Crystal & Space group & Case & experimental value & Method & Remark & Result \\
\hline
Au2SnBi(100) surface & Pmmn, No. 59 & 8.8 Å thick & - & DFT (r2SCAN) & - & surface energy 0.6 J/m² \\
α-Sr2CrO4 & - & - & Sr2CrO4 (I4/mmm): band gap 0.3 eV (film, in-plane optical conductivity) & DFT-PBEsol & - & theoretical bandgap energy 0.0 eV \\
PtSTe & Pm & Sb substituting for Te (site 1 of 4), 1 in 8 & - & rVV10 & - & ΔE_sub -0.1 eV \\
RhAlCl6 & - & Pt substituting for Rh in a sheet, 1 in 4 & - & DFT (r2SCAN) & - & cell spin magnetic moment 1 μ_B; maximum spin magnetic moment on a single atom 0.539 μ_B \\
Y2Cu2Ga & C2/c & (010) surface, 5.4 Å film & - & hybrid DFT (HSE06) & doubtful: it includes the strain energy of another functional's geometry & surface energy 1.3 J/m² \\
WTiSi3C5 & P3m1, No. 156 & B-for-C substitution (B_{C}) (next to 1 Si and 3 Ti), substitution level 1/20 & - & DFT-PBEsol & doubtful: the cells may differ in a second way, such as a distortion that only some of them made, so their differences needn't come from the stated change & ΔE_sub 1.7 eV \\
AgZnGaSe3(010) surface & Cm, No. 8 & 8.0 Å thick & - & PBEsol+D3(BJ) & - & ionisation energy 5.6 eV \\
TaRh2Ni & P4/mmm, No. 123 & - & - & WC & - & average DOS within approximately ±0.4 eV of the Fermi level 0.674 states/eV per atom \\
TiPtAuCu & I-4m2 & neutral Au vacancy, 32-atom cell & - & HISS & - & average DOS within approximately ±0.4 eV of the Fermi level 0.303 states/eV per atom \\
SrSb2Se4 & Fdd2, No. 43 & neutral Sb on the Sr site (Sb_{Sr}), simulation box of 28 atoms & - & r²SCAN+D3(BJ)-ATM & - & theoretical max. energy gap near E_F 1.002 eV; theoretical energy of the lowest unoccupied state relative to the highest occupied state 0.000 eV \\
AlB2-type hafnium diboride & P6/mmm, No. 191 & Mn-for-Hf substitution (Mn_{Hf}), substitution level 1/8 & - & PBEsol+SOC & - & average DOS within approximately ±0.4 eV of the Fermi level 0.144 states/eV per atom; cell spin magnetic moment 3.254 μ_B; maximum spin magnetic moment on a single atom 3.046 μ_B; largest absolute orbital contribution to an atom's magnetic moment 0.079 μ_B \\
BaRhBiO6 & P312, No. 149 & neutral Rh self-interstitial (Rh_{i}), simulation box of 27 atoms & - & r²SCAN+D3(BJ) & - & cell spin magnetic moment 3 μ_B; maximum spin magnetic moment on a single atom 0.549 μ_B \\
strontium orthogermanate (Sr2GeO4) & I4/mmm, No. 139 & neutral Sr self-interstitial (Sr_{i}), 35-atom host supercell, chemical potentials taken from the elemental phases & - & r²SCAN+D3(BJ)-ATM & - & formation enthalpy 5.8 eV \\
AgCuIn2Bi2(110) surface & F222, No. 22 & 9.7 Å thick & - & BEEF-vdW & - & average DOS within approximately ±0.2 eV of the Fermi level 0.451 states/eV per atom \\
CaPtGa2 & Cmcm & - & - & hybrid DFT (HSE06) & doubtful: it includes the strain energy of another functional's geometry & E_f -0.9 eV per atom \\
CsCuF3 & P4/mbm & (100) surface, 12.9 Å film & - & PBEsol+D3 & - & net magnetic moment μ 0.0 μB per atom \\